Computed values

Formula & Symmetry & System & Theory & Remark & Highest zone-center phonon frequency [cm-1] & measured \\
\hline
3R-MoSe2 & R3m & -1.5% biaxial strain in the (0001) plane & GFN1-xTB (tight binding) & doubtful: it relaxed to a cell whose proportions differ from the given one's by over 8%; without LO-TO splitting & 295 & MoSe2 (monolayer, P63/mmc): highest zone-centre phonon 355.1 cm⁻¹ (monolayer, 4 K, near-resonant Raman) \\
PtNi3Pb2Si2 & Pm & - & SevenNet-l3i5 (machine-learned potential) & without LO-TO splitting & 404 & - \\
LaH2F & P6/mmm & +2% uniaxial strain along [11-20], other dimensions held & GGA-PBEsol & without LO-TO splitting & 1100 & - \\
orthorhombic In2GaAlAs4 & Pmm2 & - & PET-OMAD-S (machine-learned potential) & without LO-TO splitting & 333 & - \\
orthorhombic TiMoCoAl & Pmmm & (010) biaxial strain, ε∥ = +3%, ε⊥ = 0 & EAM (force field) & doubtful: it relaxed to a cell whose proportions differ from the given one's by over 8%; without LO-TO splitting & 269 & - \\
cubic Sr2TiSnO6 & Fm-3m & using the Ba2TiSnO6 cell parameters & GGA-PBE & without LO-TO splitting & 723 & - \\
hexagonal V2CO & P-6m2 & - & SevenNet-0 (machine-learned potential) & without LO-TO splitting & 638 & - \\
orthorhombic ordered Hf0.5Zr0.5O2 & Cmmm & - & PW91 & without LO-TO splitting & 765 & - \\